crystal & symmetry & system & theory & remark & result & expt. \\
\hline
α-cristobalite SiO2(101) surface with 4.9 NH2/nm² & - & band of the rock of CH3 bonded to C (the 2nd highest in wavenumber of 4 such; 3 modes per cell) at the reacting site after the step N-H* + Hf(NEtMe)4 → N-Hf(NEtMe)3* + HNEtMe, supercell cross-section 1.6 nm² & PBEsol & not checked against measurements; one of several forms of this termination; the product may have lower forms & per-cell infrared absorption intensity for light polarized normal to the surface 1.2 km/mol & - \\
α-Al2O3 & R-3c & beryllium substitutional on aluminum (Be_Al), off-site Be, q = -1, direction-averaged, carrier scattering not included & r2SCAN + T-matrix and Boltzmann transport & this method missed its lab check on dopants that give free carriers; the defect's scattering is probably a little low & n_defect for a 10% reduction in κL at 300 K 7.4e+19 cm^-3 & - \\
CaIrSi3 & I4mm & - & r2SCAN & - & lattice parameter along the a axis 4.186 Å; lattice parameter c 9.877 Å & a = 4.196 Å (298 K, powder X-ray diffraction) \\
amorphous In-Ga-Zn oxide (In:Ga:Zn = 5:1:3) & - & O atom (bonded to 4 In; to 3 In and 1 Zn without the defect; 3.92 Å from the defect) at an O vacancy holding two H (charge +2; as one H on metal and a hydroxyl; the missing O was bonded to 3 In and 1 Zn; nearest metals In at 2.1 Å, In at 2.1 Å, In at 2.6 Å, Zn at 2.7 Å and In at 3.6 Å) & HSE06 on r2SCAN geometries & such values missed their lab check; a learned potential made the glass; includes a lasting rearrangement of the glass & ¹⁷O NMR quadrupolar coupling parameter C_Q 2.73 MHz & - \\
Cu (111), bare & - & reaction OctPO3H2 → C8H18O3P* + H* (by O-H scission; OctPO3H2 = octylphosphonic acid), simulation cell cross-section 1.48 nm² & r2SCAN+rVV10 & crowded by its periodic images & dTS(O–H) of the bond cleaved in the reaction 1.39 Å; lower bound on ν_imag of the transition state 1187 cm-1; zero-point correction to the TS energy referenced to the separated reactants -0.25 eV & - \\
5-layer stack of WS2 in AbA BcB CaC AcA BaB stacking & - & bottom-up stacking notation, uppercase anions & r2SCAN+rVV10 & not checked against measurements & interlayer binding energy Eb per interface 22.42 meV/Å^2; out-of-plane potential difference (top minus bottom, in vacuum) -55.3 mV; out-of-plane polarization P_2D (positive upward) -0.490 pC/m & - \\
aqueous cleavage of the Ti-N bond of Ti(NH2)3-NHTi(NH2)3 (a cluster model of a nitrogen-rich nitride of Ti) by HCl & - & 1 M pre-complexed etchant, +3 explicit H2O, direct reaction, no adduct formed & LC-ωPBE-D3(BJ)/SMD//B3LYP-D4 & this method missed its lab check; the metal has fewer neighbors than in many solids, so may react far more easily than its film; the metal may hold too few waters; ωB97M-V's barriers on metals are below measured ones; forms with a further bridge, which can be much lower, were left out & ΔG‡ at 25 °C (maximum rise in G from the reactants or any prior minimum) 56.2 kJ mol⁻¹; log10(k_Eyring/s⁻¹) per bond at 25 °C with 1 mol/L pre-associated etchant 3.0 & - \\
AlN(10-10) surface carrying 13.0 adsorbed fluorine atoms per nm², with no adsorbates beforehand & - & reaction HF(g) → F(surface) + 1/2 H2(g), 0.93 nm^2 surface supercell & rev-vdW-DF2//r2SCAN+rVV10 & not checked against measurements; a rebuilt layer, which a real surface needn't reach; not fully relaxed & average reaction energy from zero to this coverage -1.16 eV & - \\
amorphous In-Ga-Zn-O (In:Ga:Zn = 3:1:2) & - & Ga atom (bonded to 4 O; to 5 O without the defect; 2.28 Å from the defect) at an O vacancy holding one H (charge +1; as H on metal; the missing O was bonded to 2 In, 1 Ga and 1 Zn; nearest metals In at 2.0 Å, In at 2.2 Å, Ga at 2.3 Å, Zn at 2.9 Å and Ga at 3.3 Å) & HSE06 on r2SCAN geometries & such values missed their lab check; a learned potential made the glass & ⁷¹Ga quadrupolar coupling constant C_Q 13.1 MHz & - \\
L12 Al3Sc & Pm-3m & Ge on Sc's site & RPBE & not checked against measurements & trace of the relaxation volume tensor 2.5 Å³; dE_f/dε for biaxial strain in the (001) plane, tension positive -21 meV/%; ∂E_form/∂ε for [100] uniaxial loading with free lateral relaxation, tensile strain positive -8 meV/% & - \\
gas-phase DEA reaction HfHF3 + e⁻ → HfHF2⁻ + F & - & - & r2SCAN-D4//ωB97X-D3(BJ) & not checked against measurements & thermochemical onset at 0 K 6.38 eV & - \\
RuCl2(CO)3* + O* → RuCl2(CO)2* + CO2* on Ru(0001) & - & - & rev-vdW-DF2 & the saddle is only one stage's, and another may be higher; DFT didn't follow the whole path; further bonds break past the saddle & Ru-C bond length in the transition state (breaking bond) 2.45 Å; C···O distance in the TS geometry (bond making) 1.33 Å; modulus of the imaginary harmonic frequency of the transition structure on a rigid slab 105 cm-1; transition-state net Bader charge of the adsorbate -1.66 e; zero-point energy contribution to the forward activation barrier 0.00 eV & - \\
amorphous In-Ga-Zn-O (In:Ga:Zn = 4:2:3) & - & O atom (bonded to 2 In and 1 Ga; 2.76 Å from the defect) at an O vacancy holding one H (charge -1; as H on metal; the missing O was bonded to 2 In and 1 Ga; nearest metals In at 1.9 Å, In at 2.1 Å, Ga at 2.9 Å, In at 3.1 Å and Ga at 3.2 Å) & r2SCAN & not checked against measurements; a learned potential made the glass; it may ionize in a larger cell; metals trap two of the electrons, and in HSE06 such forms are almost never as stable as charge +1; includes a lasting rearrangement of the glass; without the cell's charged background, about 0.2 eV higher per unit of positive charge; with the core hole its sign may differ & O 1s BE shift (initial state only) vs. mean O BE of the defect-free film -0.32 eV; initial-state O 1s core-level binding energy shift relative to the same atom in the defect-free structure 0.19 eV & - \\
phi-AgIn2 & I4/mcm & geometry optimized at the r²SCAN level & r2SCAN & - & a-axis ρ₀λ figure of merit in the constant-mean-free-path approximation 9.54 ×10⁻¹⁶ Ω m²; ρλ along the c axis at constant λ 9.72 ×10⁻¹⁶ Ω m²; ρλ product (constant mean free path, from the direction-averaged conductivity) 9.60 ×10⁻¹⁶ Ω m² & - \\
Si0.5Ge0.5(100)-(2×1), with one F on each dimer atom & - & etch step F2(g) → F (on a further Si) + F (on its neighbour Si and a further Ge), with the surface's Si-Ge parted (the first reaction of F2 near the Si-Ge dimer bond of (*Ge)(*GeF)(*Si)SiF), at a site where one Si atom starts bonded to F at 1.59, Si at 2.36, Ge at 2.39, Ge at 2.47 Å, 1.22 nm² cell & rev-vdW-DF2//r2SCAN+rVV10 & not checked against measurements; one random arrangement of the alloy & E_ads before reaction (negative = bound) -0.14 eV; energy of the product relative to the separated reactants -5.41 eV & - \\
amorphous In-Ga-Zn-O (In:Ga:Zn = 2:2:1) & - & Ga atom (bonded to 4 O; 3.50 Å from the defect) at interstitial H (charge -1; as a hydroxyl; nearest metals Zn at 2.4 Å, Zn at 2.5 Å, In at 2.8 Å, In at 2.9 Å and In at 2.9 Å) & LAK on r2SCAN geometries & such values missed their lab check; a learned potential made the glass; metals trap two of the electrons, and in HSE06 such forms are almost never as stable as charge +1; includes a lasting rearrangement of the glass & ⁷¹Ga quadrupolar coupling constant C_Q -14.1 MHz & - \\